Q: What does DFT-r2SCAN give for Sr7Al13 [P-3m1]?
A: The E_form is -0.29 eV atom⁻¹.

Q: What does DFT-r2SCAN give for Ta6WRu3 [P21/m]?
A: The average QTAIM charge of Ta is 0.76 e, the average QTAIM charge of W is -0.81 e and the average QTAIM charge of Ru is -1.25 e.

In experiments on Ba2YNbO6 (Fm-3m), the band gap is 3.8 eV (powder, diffuse reflectance).
Task: estimate the DFT-HSE06 result for Ba2YNbO6 [I4/m].
Answer: calculated Eg^dir 4.60 eV and calculated band-gap energy (incl. SOC) 4.60 eV

Task: estimate the r2SCAN+U result for Cs2Cu3HfF12 [R-3m].
Answer: E_above_hull 1 meV atom⁻¹, density ρ 4.75 g/cm3 and ΔEf with SOC -2.803 eV atom⁻¹